PBEsol run on Ba2O6SnTi (I4/mmm), using the Pb2SnTiO6 cell parameters finished: mean distance to the nearest neighbour = 2.139 Å, mean distance from the Ba site to its 8 nearest neighbours = 2.836 Å
PBE run on GeHfO8Si2 (P2221) finished: formation energy = -2.4 eV/atom
rev-vdW-DF2 run on C3NNb4 (Pmm2) finished: density of states within about 0.4 eV of the Fermi level = 0.654 states/eV per atom
PBEsol run on B2CoNi (Amm2) finished: density of states within about 0.2 eV of the Fermi level = 0.509 states/eV per atom, mean Fermi velocity = 3.405 10⁵ m/s
PET-OMat-S (machine-learned potential) run on YAl4N5 (R-3m) finished: bulk modulus = 209 GPa
HSE06@PBE run on BeCl2 (Ibam), using the BeBr2 cell parameters finished: calculated smallest direct gap = 7.860 eV
LDA run on Ga3InO6 (R3), (0001) in-plane biaxial strain of +3% finished: volume = 10 Å³/atom
PBE+U run on Na2Ni2Si2O7 (Ama2) finished: volume = 13 Å³/atom
PBE run on Hf2SSe3 (C2) finished: volume = 33 Å³/atom
r2SCAN run on Hf2In2O5Se2 (I4/mmm), 4 GPa finished: density of states within about 0.4 eV of the Fermi level = 0.226 states/eV per atom
PBEsol run on Cu2O (Pn-3m), +2.4% biaxial strain in the (001) plane finished: volume = 13 Å³/atom [measured: unstrained Cu2O (Pn-3m): volume = 12.97 Å³/atom (diffraction)]
PBE run on AsIn4PSb2 (R3m), (0001) in-plane biaxial strain of -1% (remark: doubtful) finished: density of states within about 0.2 eV of the Fermi level = 0.050 states/eV per atom
LDA run on BiGaMn6 (P-6m2) (remark: doubtful) finished: formation energy = 0.3 eV/atom
PBE run on Si-III finished: volume = 18 Å³/atom [measured: volume = 18.26 Å³/atom (diffraction)]
PBEsol run on CuInO (Cmme) finished: lattice constant a = 5.923 Å, lattice constant b = 8.447 Å, lattice constant c = 4.111 Å, density = 6.277 g/cm³, mean distance to the nearest neighbour = 1.988 Å
r2SCAN run on SnGeTi2O8 (P3), at 1.5 GPa finished: change in volume = -9.585 %
LDA run on orthorhombic MgGeN2 (Pna21), +1% biaxial strain in the (100) plane finished: energy relative to the unstrained cell = 2.091 meV/atom, mean in-plane stress, positive in tension = 2.989 GPa
Stillinger-Weber (force field) run on SSe2TeZn4 (I-4), uniaxially strained by +1.5% along [100] finished: volume = 24 Å³/atom
PBE+D3(BJ) run on AlLiTe2 (Amm2) (remark: doubtful) finished: density of states within about 0.2 eV of the Fermi level = 0.311 states/eV per atom
r2SCAN run on GeO8Si3 (C2/m), (010) in-plane biaxial strain of -1% finished: calculated band gap = 5.0 eV
SCAN run on AlNaTe2 (I4/mcm) finished: calculated band gap = 1.7 eV
PET-OMat-S (machine-learned potential) run on α-AlAsO4 finished: volume = 15 Å³/atom [measured: volume = 13.61 Å³/atom (173 K, diffraction)]
PBEsol run on Bi4ClO4P (C2/m) finished: formation energy = -1.0 eV/atom
PBEsol run on Al4P2AsSb (R3m) finished: volume = 23 Å³/atom